1. rocksalt GaTe in Fm-3m, -0.5% [110] uniaxial strain: vdW-DF3-opt1 near-Fermi-level density of states (DOS, window half-width ≈ 0.2 eV) 0.406 states/eV per atom, mean carrier speed at the Fermi energy 11.29 10⁵ m/s
2. Ca2MgWO6 in P21/c: HSE06+BSE binding energy of the lowest Q = 0 exciton 1.583 eV, excitation energy of the lowest-lying bright excitonic state 3.800 eV, strong-absorption onset (α = 10 μm⁻¹) 3.712 eV, R(589 nm) 13.08 %, index of refraction at 589 nm 2.133
3. Sc4RhLi2Ga in R-3m: DFT-PBEsol formation enthalpy -0.44 eV atom⁻¹
4. FePtBi6 in C2/m: PET-OMat-S (machine-learned potential) formation enthalpy 0.06 eV atom⁻¹
5. Ti2Co3NiSiGe3 in P1, +2% uniaxial strain along [100]: OFR2 near-Fermi-level density of states (DOS, window half-width ≈ 0.2 eV) 0.773 states/eV per atom
6. Ba3Hf2S7 in I4/mmm: r2SCANh calculated smallest valence-to-conduction band gap at the same k-point 1.889 eV
7. TiCr2RuC2 in P6_3/mmc: DFT-PBEsol bulk modulus B0 284 GPa
8. C8H6Br4 in P-1: r2SCAN+D4 mean atomic volume 14.7 Å3/atom [expt.: volume 14.70 Å³/atom (100 K, diffraction)]